Computed values

With r²SCAN+rVV10, we obtain for BrClHg2 in I4mm a ρ of 7.55 g/cm^3, an E_hull (compound itself excluded from the hull) of 3 meV/atom and a cohesive energy of 1.68 eV per atom. Calculations on AsBa2LuO6 in Fm-3m with DFT-HSE06 yield a computed Eg of 5.14 eV. Calculations on BiO6Sb3 in P-1 with r²SCAN+rVV10 yield a mean atomic volume of 16.5 Å^3/atom. With DFT-r2SCAN, we obtain for Se3Zr2 in C2/m a ΔHf of -1.58 eV per atom. With DFT-r2SCAN, we obtain for CoFeV in I4mm a ρ of 7.64 g/cm^3, an E_hull (compound itself excluded from the hull) of 83 meV/atom, a cohesive energy of 4.79 eV per atom and a DOS at EF of 0.77 per eV per atom. Calculations on scheelite-type barium molybdate(VI) with DFT-r2SCAN yield a highest Γ-point phonon frequency without LO–TO splitting of 908 cm^-1, a frequency of the most intense Raman mode in the 120–400 cm⁻¹ range of 321 cm^-1, a Raman scattering efficiency of the strongest peak in the 120–400 cm⁻¹ range of 148.1 10⁻⁹ per cm and steradian, a Raman efficiency summed over all non-longitudinal modes between 120 and 400 cm⁻¹ of 364.1 10⁻⁹ per cm and steradian and an area of the most intense Raman band in the 120–400 cm⁻¹ range as a percentage of the full-spectrum area of 19 %. When it is measured, the highest zone-centre phonon is 892 cm⁻¹ (spontaneous Raman). Calculations on CsHg2I5 in I4/mcm with r²SCAN+rVV10 yield a net spin moment of 0.00 Bohr magnetons per atom. With r²SCAN+rVV10, we obtain for F6Pb2Sn in Cmcm a mean atomic volume of 17.6 Å^3/atom. With r²SCAN+rVV10, we obtain for K2SnZn in Cmcm a ΔHf of -0.24 eV per atom. Calculations on dithallium sulfide in P31m with r²SCAN, of the electrons alone, at long wavelengths yield a linear birefringence of 0.115 and a refractive index (RI) of 3.469. Calculations on RhSn in P-62m with DFT-r2SCAN yield an electron-phonon resistivity at 300 K of 6.2 μΩ-cm. With DFT-HSE06, we obtain for Ca3F8Pb in Pm-3m a computed Eg (direct) of 7.07 eV, a computed Eg (with SOC) of 5.94 eV, a ρ of 4.54 g/cm^3 and an E_hull (compound itself excluded from the hull) of 20 meV/atom.